First-principles data

formula  space group  case  method  result  observed
face-centered cubic Ir  -  -  LDA  elastic stiffness c44 291.3 GPa; Poisson's ratio from the Hill-averaged bulk and shear moduli 0.246; longitudinal acoustic velocity (polycrystalline average) 5.679 km s⁻¹; transverse acoustic velocity v_T in polycrystalline form 3.294 km s⁻¹; Debye temperature Θ_D from the average sound velocity 451.8 K  C44 270 GPa (0 K), Poisson's ratio 0.2495 (cubic, 298 K), longitudinal speed of sound 5.38 km/s (298 K), transverse speed of sound 3042 m/s (polycrystal, 293 K), Debye temperature 425 K (A1)
B2 AuY  -  in the YZn lattice  PBE  elastic stiffness c44 36.98 GPa; Poisson's ratio from the Hill-averaged bulk and shear moduli 0.332; longitudinal acoustic velocity (polycrystalline average) 3.681 km s⁻¹; transverse acoustic velocity v_T in polycrystalline form 1.847 km s⁻¹; Debye temperature Θ_D from the average sound velocity 216.6 K  -
rock-salt LaSe  Fm-3m  -  r2SCAN  elastic stiffness c44 17.67 GPa; Poisson's ratio from the Hill-averaged bulk and shear moduli 0.299; longitudinal acoustic velocity (polycrystalline average) 4.327 km s⁻¹; transverse acoustic velocity v_T in polycrystalline form 2.315 km s⁻¹; Debye temperature Θ_D from the average sound velocity 252.2 K  Debye temperature 231 K (calorimetric, low-temperature specific heat)
AlBNSb  P-6m2  -  PBE+D3(BJ)  elastic stiffness c44 4.80 GPa  -